DFT results

- Ba2OTe [R-3m]: r2SCAN (remark: doubtful: it includes the strain energy of another functional's geometry) formation energy -2.2 eV/atom
- wurtzite BeS, at 5 GPa: PBEsol volume 14 Å³/atom
- ordered Hf0.5Zr0.5O2 [#166]: PBEsol volume 11 Å³/atom
- NaCuO [I4/mmm]: r2SCAN computed band gap 1.7 eV
- InAu [#123], +3% uniaxial strain along [001], other dimensions held: PBE lowest optical phonon at the zone centre (negative if imaginary) 45.26 cm⁻¹
- BaMgS2 [R-3m]: PBE hole mass (harmonic mean over directions) 0.456 m_e, shear modulus (Hill average) 23.10 GPa, Young's modulus (Hill average) 60.47 GPa, elastic constant C11 75.48 GPa, elastic constant C12 42.98 GPa
- chalcopyrite MgSiN2: CHGNet 0.3.0 (machine-learned potential) volume 11 Å³/atom
- MnTl2GeTe4 [#121], -1.2% biaxial strain in the (001) plane: SevenNet-0 (machine-learned potential) volume 32 Å³/atom; vs lab value: unstrained MnTl2GeTe4 (I-42m): volume = 30.70 Å³/atom (175 K, diffraction)
- Mo2WSi6 [#21]: r2SCAN volume 13 Å³/atom
- ilmenite-type SnMnO3: HSE06 net magnetic moment 0.0 μB/atom
- rock-salt BaSe [Fm-3m], at 1 GPa: r2SCAN mean electron effective mass 0.40 m_e
- W3NbS4Se4 [#6]: PBE+D3(BJ) density of states within about 0.4 eV of the Fermi level 0.254 states/eV per atom
- ZnLiInS2 [#119]: WC formation energy -0.7 eV/atom
- SnAu5 [#155]: PET-MAD-S 1.6 (machine-learned potential) volume 19 Å³/atom; vs lab value: volume = 17.88 Å³/atom (diffraction)
- LiInO [#93]: PBE volume 17 Å³/atom
- alpha-PbF2 [#62], +1% biaxial strain in the (010) plane: PBEsol lowest optical phonon at the zone centre (negative if imaginary) 23.60 cm⁻¹, mean electronic relative permittivity 3.670, long-wavelength refractive index (mean over directions) 1.916; vs lab value: unstrained PbF2 (Pnma): refractive index = 1.847 (at 589 nm, cation coordination 9, mean if anisotropic); unstrained PbF2 (phase not stated): electronic permittivity = 3.08
- GeC4 [#160]: LDA computed smallest direct gap 2.283 eV
- Ge2Sn [#44]: PBE (remark: doubtful) density of states within about 0.2 eV of the Fermi level 0.059 states/eV per atom
- ordered Mg0.875Zn0.125O [#65]: rigid-ion Morse (force field) volume 9 Å³/atom
- rock-salt YN [Fm-3m]: PET-OMat-S (machine-learned potential) shear modulus (Hill average) 118.7 GPa, Young's modulus (Hill average) 283.2 GPa, elastic constant C11 304.9 GPa, elastic constant C12 78.02 GPa, elastic constant C44 122.4 GPa, Poisson's ratio (Hill average) 0.193
- VZr2TiN4 [#99]: PBE density 6.420 g/cm³, mean distance to the nearest neighbour 2.106 Å, lattice constant a 3.145 Å, lattice constant c 8.818 Å, mean distance from the Ti site to its 6 nearest neighbours 2.195 Å
- Bi8Cu2NiLa4 [#121]: PBE largest spin moment on one atom 0.000 μB
- NiCo7Fe8 [#123], at 9 GPa: LDA (VWN) density of states within about 0.4 eV of the Fermi level 0.962 states/eV per atom, spin polarisation near the Fermi level -56.38 %, largest spin moment on one atom 2.686 μB
- In3TlAs4 [#156]: SevenNet-0 (machine-learned potential) lowest optical phonon at the zone centre (negative if imaginary) 27.67 cm⁻¹
- AlBP2 [#115]: r2SCAN lowest optical phonon at the zone centre (negative if imaginary) 204.5 cm⁻¹
- RbCoTa2O7 [Pmma]: r2SCAN net magnetic moment 0.2 μB/atom
- W3MoS6Se2 [P3m1], +3% uniaxial strain along [11-20]: PBE+D3(BJ) mean electron effective mass 0.64 m_e
- SnNi3 [#225]: PBEsol formation energy -0.2 eV/atom; vs lab value: SnNi3 (LT, P63/mmc): formation enthalpy = -99.6 kJ/mol (298 K, nominal composition Ni0.74Sn0.26, tin solution calorimetry)
- In3Ag2Au [#38], +1% uniaxial strain along [100]: LDA density of states within about 0.2 eV of the Fermi level 0.293 states/eV per atom, energy relative to the unstrained cell 0.463 meV/atom, uniaxial stress, positive in tension 0.854 GPa
- TaPb2ScO6 [#38]: HSE06 computed smallest direct gap 3.961 eV
- PdK2Br4 [#123]: PBEsol (remark: doubtful) mean electronic relative permittivity 3.191, long-wavelength refractive index (mean over directions) 1.786
- GaAgY2 [#123]: PET-OMat-S (machine-learned potential) elastic constant C44 41.42 GPa, Poisson's ratio (Hill average) 0.331, longitudinal speed of sound in a polycrystal 3.903 km/s, transverse speed of sound in a polycrystal 1.960 km/s, elastic Debye temperature 228.3 K